Stillinger-Weber (force field) predicts that Zn4Hg2S5Se [P3m1, No. 156] has an atomic volume of 22 Å³/atom.
r²SCAN predicts that D03 Fe3Ge (FM ordering) has a net spin moment of 1.8 Bohr magnetons per atom. In experiments on Fe3Ge (Fm-3m), the saturation moment per atom is 1.323 μB (saturation magnetisation).
PET-OMat-S (machine-learned potential) gives BaSrCoVO6 [F-43m, No. 216] an atomic volume of 12 Å³/atom.
r²SCAN gives Ge2SnTe4 [C2/m, No. 12] an atomic volume of 30 Å³/atom.
GGA-PBEsol predicts that SnPtTe4 [Imma, No. 74] has a theoretical VBM–CBM gap of 0.0 eV.
r²SCAN gives TaMoCo [I4mm] (remark: doubtful) a VRH shear modulus G of 73.50 GPa, a Young's modulus (Voigt–Reuss–Hill average) of 198.4 GPa and a Poisson's ratio νH in the Hill approximation of 0.350.
MACE-MPA-0 (machine-learned potential) gives ordered Ti0.75Zr0.25Ru [C2/m, No. 12] a lowest optical phonon frequency at Γ (imaginary shown as negative) of 97.42 cm-1.
HSE06 predicts that In4SnSe4 [Pa-3, No. 205] has a theoretical VBM–CBM gap of 1.6 eV. When it is measured, the band gap is 1.6 eV (powder, diffuse reflectance UV-visible spectroscopy).
r²SCAN predicts that ordered MgS0.25Se0.5Te0.25 [Aem2, No. 39] has a median of the optical transition energies of 6.536 eV and a ΔE vs. I-42m order of 5.850 meV per atom.
r2SCAN0 gives chalcopyrite silver gallium sulfide (+3.6% (100) biaxial strain, out-of-plane dimension fixed) a theoretical direct gap Eg,dir of 2.978 eV and a median of the optical transition energies of 7.753 eV. When unstrained AgGaS2 (I-42d) is measured, the band gap is 2.7 eV (77 K, photoluminescence excitation).
HSE06 predicts that strontium hexafluoroplumbate [R-3, No. 148] has a theoretical VBM–CBM gap of 4.9 eV.
LDA gives Ru2FeAl [Fm-3m, No. 225] (+1.6% (110) biaxial strain, out-of-plane dimension fixed) (remark: not the ground state) an orbital part of the moment on the most strongly magnetic element of 0.084 μ_B, a strain energy per atom of 11.51 meV per atom and a mean in-plane stress (negative in compression) of 8.827 GPa.